Calculated properties

Within DFT-r2SCAN, Sc5Pt2 (C2/c) is found to have an electron group velocity at the Fermi surface of 1.46 10⁵ m/s. Within DFT-r2SCAN, KCuZrTe3 (Cmcm) is found to have a ΔHf of -0.96 eV/atom. Within r²SCAN+U, Pb2FeVO6 (I4mm) is found to have a max. atomic moment of 3.70 μB, a net magnetization of 0.00 T and a min(E_non-FM) − EFM of -13 meV per magnetic atom. YHg2 (P6/mmm) was studied in r²SCAN+rVV10, where its average volume per atom equals 23.4 A^3/atom. When YHg2 (P6/mmm) is measured, the volume is 23.23 Å³/atom (diffraction). Within HSE06+D3, PSI (P2_1/c) is found to have an average volume per atom of 26.8 A^3/atom. Li2ZnO2 (P-4m2) was studied in DFT-HSE06, where its calculated direct gap Eg^dir equals 4.44 eV, its mass density equals 3.91 g/cm^3 and its energy relative to the most stable decomposition products equals 89 meV/atom. Zr2AsN (P6_3/mmc) was studied in phonons alone in PBEsol, at 300 K, where its 300 K mean free path of conduction electrons equals 17.2 nm. TlTiTaSe4 (P3m1) was studied in DFT-r2SCAN, where its ΔHf equals -1.00 eV/atom. titanyl sulfate (P2_12_12_1) was studied in r²SCAN+rVV10, where its total magnetic moment per atom equals 0.00 μB per atom. MgRhCuSn (F-43m) was studied in r²SCAN+rVV10, for the best-conducting or the mean polarisation, where its energy of the first plasmon for the polarisation of highest conductivity or averaged over polarisations equals 16.66 eV. Within DFT-PBEsol, BaHg4In2Ge2 (P4/mmm) is found to have a ΔHf of -0.19 eV/atom. LaPt5 (P6/mmm) was studied in DFT-r2SCAN, where its intraband plasma energy at the r2SCAN level equals 4.99 eV, its r2SCAN resistivity of a square wire of width 8 nm at room temperature equals 19.4 micro-ohm cm, its phonon-limited resistivity at 77 K from the Ziman formula (r2SCAN) equals 4.65 micro-ohm cm, its temperature coefficient of the phonon-limited resistivity at room temperature in r2SCAN equals 0.34 % per K, its Drude mean free time of electrons at room temperature from the r2SCAN functional equals 8.8 fs and its r2SCAN electrical resistivity anisotropy ratio (max/min) equals 2.14.